Calculated properties

VPtSi [F-43m] by PBEsol -> total magnetic moment per atom 0.33 μB/atom
wurtzite MgO, on the lattice of ZnO by PBEsol -> arithmetic mean of the Voigt and Reuss shear moduli 49.01 GPa, aggregate Young's modulus Y (VRH) 130.0 GPa, elastic modulus C<sub>11</sub> 198.9 GPa, elastic modulus C<sub>12</sub> 102.4 GPa, elastic modulus C<sub>13</sub> 86.42 GPa [experiment: unstrained MgO (NaCl type, Fm-3m): Young's modulus 310 GPa (polycrystal); unstrained MgO (rock salt, Fm-3m): shear modulus 130.3 GPa (single crystal, 300 K, Brillouin light scattering with XRD)]
β-Ga<sub>2</sub>O<sub>3</sub>, +1.5% uniaxial strain along [100] by GFN1-xTB (tight binding) -> V/N 11.2 A^3/atom [experiment: unstrained Ga2O3 (C2/m): volume 10.44 Å³/atom (273 K, diffraction)]
YAl<sub>3</sub>O<sub>6</sub> [R3], -2.4% uniaxial strain along [0001] by LDA -> mean transverse strain ε<sub>trans</sub> 0.473 %